Simulation summary

Formula & Space group & System & Method & Remark & Result & measured \\
\hline
Pb3Ti2SnO9 & P4mm & - & r2SCAN+rVV10 & - & computed bandgap 2.00 eV & - \\
V2SSe3 & P3m1 & - & DFT-r2SCAN & - & computed bandgap 0.00 eV & - \\
GaAl2Sb3 & Cmcm & - & PET-OMat-S (machine-learned potential) & - & formation energy 0.07 eV atom⁻¹ & - \\
Fe4B3C3O15 & R3 & - & PBE+U & - & maximum site-projected spin moment 4.330 μB & - \\
WMoO6 & P4cc & (100)-plane biaxial strain: -1% & DFT-r2SCAN & - & computed minimum direct band gap 1.217 eV & - \\
HfVSe4 & Cmmm & +2% uniaxial deformation along [100] & PET-OMat-S (machine-learned potential) & - & volume per atom 24.0 Å³ per atom & - \\
gray selenium (Se) & - & (0001)-plane biaxial strain: -2.4% & r2SCAN+rVV10 & - & computed minimum direct band gap 0.951 eV & unstrained Se (P3221): smallest direct gap = 1.95 eV (at an unstated temperature) \\
TaZrSi2 & R-3m & - & PW91 & - & electronic DOS g(EF) 0.631 states/eV per atom; ⟨vF⟩ 4.959 10⁵ m/s & - \\
Ga4Se3S & P3m1 & applied [11-20]–[0001] shear of +1.2% & HSE06@PBE & - & computed minimum direct band gap 1.747 eV & - \\
L12 Ni3Ga & - & using the Ni3Si cell parameters & DFT-PBE & - & mean NN distance 2.479 Å; average distance from the Ga site to its 12 nearest neighbors 2.479 Å & - \\
InB3N4 & P3m1 & - & PET-MAD-S 1.6 (machine-learned potential) & - & K0 249 GPa & - \\
Hg5S3Te2 & R3m & - & PET-OMat-S (machine-learned potential) & without LO-TO splitting & highest optical phonon frequency at Γ 251 1/cm & - \\
Cd3Se2Te & P3m1 & (0001)-plane biaxial strain: +2% & MACE-MPA-0+D3(BJ) (machine-learned potential) & - & lowest optical phonon frequency at Γ (imaginary shown as negative) 25.67 1/cm & - \\
Li2Mn3BiO8 & R-3m & - & PBE+U & - & lattice parameter a 6.042 Å; cell length c 15.98 Å & - \\
Ca2ZrTiO6 & Pmm2 & - & DFT-PBE & doubtful & cell length c 4.532 Å & - \\
VTi3Si2Ge2 & Pm & - & PET-OMAD-S (machine-learned potential) & without LO-TO splitting & highest optical phonon frequency at Γ 454 1/cm & - \\